| compound | symmetry | system | theory | result | lab value |
|---|---|---|---|---|---|
| NbMoSiC3 | P3m1 | - | PET-OMat-S (machine-learned potential) | Voigt–Reuss–Hill shear modulus 60.88 GPa; Hill-averaged Young's modulus 165.4 GPa; elastic stiffness coefficient c11 295.7 GPa; elastic stiffness coefficient c12 149.0 GPa; elastic stiffness coefficient c13 151.9 GPa; elastic stiffness coefficient c33 259.1 GPa | - |
| MgVBr6 | R-3 | - | MACE-MPA-0 (machine-learned potential) | average volume per atom 27.4 Å³ per atom | - |
| Cs2VCl5Br | I4mm | - | MS-B86bl | net magnetization 0.11 μB/atom | - |
| dhcp Co | P63/mmc | spins ferromagnetic | PBEsol | a 2.453 angstrom; unit-cell parameter c 7.946 angstrom; density ρ 9.452 g/cm^3; mean nearest-neighbour (NN) spacing 2.440 angstrom | Co (hcp, P63/mmc): density 8.8 g/cm³ (298 K) |
| C18H4F4N4S4 | P-1 | at 3 GPa | HSE06+D3 | average volume per atom 10.7 Å³ per atom | C18H4F4N4S4 (P-1) at ambient pressure: volume 12.15 Å³/atom (93 K, diffraction) |
| CaAl2Te4 | P-42m | - | PBEsol | elastic stiffness coefficient c11 35.57 GPa; elastic stiffness coefficient c12 33.82 GPa; elastic stiffness coefficient c13 17.63 GPa; elastic stiffness coefficient c33 34.77 GPa; elastic stiffness coefficient c44 -2.81 GPa | - |
| Pt2NiAuAl6 | P3m1 | - | vdW-DF2 | electronic DOS in a window of about ±0.2 eV centered on the Fermi energy 0.191 states/eV per atom | - |
| IrPtNi2Si5 | Imm2 | - | N12 | electronic DOS in a window of about ±0.2 eV centered on the Fermi energy 0.352 states/eV per atom | - |
| Cu5Zn4Pb | P4/mmm | - | PET-OMAD-S (machine-learned potential) | lowest optical phonon frequency at Γ (imaginary shown as negative) 35.63 cm^-1 | - |
| TiV3Mn4 | Fmmm | - | PET-OMat-S (machine-learned potential) | formation enthalpy -0.32 eV per atom | - |
| Co2Al3Ni3 | Pm | using the Co2Pd3Ni3 cell parameters | PBEsol | electronic DOS in a window of about ±0.2 eV centered on the Fermi energy 0.950 states/eV per atom; spin polarisation near the Fermi level -42.19 %; largest local spin magnetic moment μ_spin 1.008 μB | - |
| Ta5Mn4Ni | P4/mmm | biaxial ε_∥ = +2%, (001) plane | r2SCAN+SOC | electronic DOS in a window of about ±0.2 eV centered on the Fermi energy 0.585 states/eV per atom | - |